Formula & Symmetry & expt. & Method & Result \\
\hline
InCrO3 & Pnma & - & r²SCAN+U & theoretical least direct gap 2.18 eV \\
NbSr₆O₈ & Fm3̄m, #225 & - & DFT (r2SCAN) & theoretical least direct gap 0.47 eV \\
CuP2O6 & C2/c & - & DFT (r2SCAN) & theoretical least direct gap 1.70 eV \\
NbFe₃Sr₃Si₂O₁₄ & P321, #150 & - & r²SCAN+U & theoretical least direct gap 3.18 eV \\
Gd₂SiCl₂ & P3̄m1, #164 & - & r²SCAN+rVV10 & theoretical least direct gap 0.14 eV \\
lead zirconate & Pbam, #55 & - & DFT (r2SCAN) & theoretical least direct gap 3.27 eV; theoretical band gap with spin-orbit coupling 2.98 eV \\
CuI & P-3m1 & CuI (sphalerite, F-43m): band gap = 2.95 eV (298 K, direct) & r²SCAN+rVV10 & theoretical least direct gap 2.09 eV; theoretical band gap with spin-orbit coupling 1.86 eV \\
CdPoI & C2/m & - & r²SCAN+rVV10 & theoretical least direct gap 1.09 eV; theoretical band gap with spin-orbit coupling 0.70 eV \\
ZnBe3Te4 & P-43m & - & DFT (r2SCAN) & theoretical least direct gap 2.26 eV; theoretical band gap with spin-orbit coupling 1.98 eV \\
CuC₄NH₃I & P1̄, #2 & optical gap = 2.28 eV (powder, diffuse reflectance) & r²SCAN+rVV10 & theoretical least direct gap 0.94 eV; theoretical band gap with spin-orbit coupling 0.86 eV \\